Computed values

crystal & symmetry & case & functional & remark & result & measured \\
\hline
Ga$_{2}$S$_{3}$ & Iba2 & - & r²SCAN & - & electronic part of the relative permittivity at the r²SCAN level 5.28 & Ga2S3 (γ, F-43m): electronic permittivity = 5.8 (298 K, infrared reflectivity) \\
Li2CaSn2Te4 & R-3m & - & r²SCAN & - & crystal density 4.97 g cm⁻³; E$_{compound}$ − E$_{competing}$ phases 50 meV/atom; cohesive energy 3.21 eV atom⁻¹ & - \\
Ni$_{6}$Dy$_{3}$Si$_{2}$ & Im$\bar{3}$m & interstitial helium atom & r²SCAN & 4f moments left out & binding energy of a single interstitial He atom -2.17 eV; volume occupied by a single inserted He atom 6.2 Å3; difference in total cell magnetic moment (with minus without one interstitial He atom) 2.08 μ_B & - \\
Gd4Cu2O & I4/mmm & (001) surface & r²SCAN & - & electron work function 2.41 eV & - \\
V$_{3}$Ca$_{2}$Sr$_{3}$O$_{13}$ & P$\bar{1}$ & - & r2SCAN+U & - & magnetic moment 0.00 μB/atom & - \\
CsYTi2O6 & P4/mmm & - & r2SCAN+rVV10 & - & magnetic moment 0.00 μB/atom & - \\
Al$_{31}$CuAs$_{31}$At & R3m & - & r2SCANh & - & formation energy -0.61 eV atom⁻¹ & - \\
B$_{3}$AsP$_{2}$ & P3m1 & - & r²SCAN & - & formation energy -0.32 eV atom⁻¹ & - \\
Y$_{4}$O$_{9}$ & P2/m & - & r2SCAN+rVV10 & - & cell volume per atom 12.8 Å3/atom & - \\
Co$_{32}$Fe$_{16}$Si$_{15}$ & Im$\bar{3}$m & interstitial hydrogen atom & r²SCAN & - & binding energy of a single interstitial H atom 0.03 eV; volume occupied by a single inserted H atom 1.9 Å3; difference in total cell magnetic moment (with minus without one interstitial H atom) 0.99 μ_B; drop in the cell's total magnetization with one H atom added -0.99 μ_B & - \\
UBa$_{3}$O$_{6}$ & R$\bar{3}$ & - & HSE & - & computed smallest direct gap 4.24 eV & - \\
CuSiO$_{3}$ & C2/m & - & r2SCAN+U+rVV10 & - & computed bandgap energy 2.03 eV & CuSiO3 (dehydrated dioptase, R-3): band gap = 3.52 eV (powder, 300 K, UV-VIS reflectance) \\
La2ThAlC & P4/mmm & - & GGA-PBEsol & - & shear modulus 44 GPa; E 108 GPa & - \\
SrTh13RuS13 & R3 & - & r2SCAN+rVV10 & - & bulk modulus K 113 GPa & - \\
In$_{4}$S$_{3}$ & Pnnm & - & the study of doping limits (r2SCAN, against HSE06's band edges) & - & lowest Fermi level attainable by p-type doping, referenced to the VBM 0.62 eV; n-type Fermi-level pinning position below the conduction band edge 0.02 eV & - \\
MoHfO$_{5}$ & C2/c & - & r²SCAN & - & cell volume per atom 16.2 Å3/atom & - \\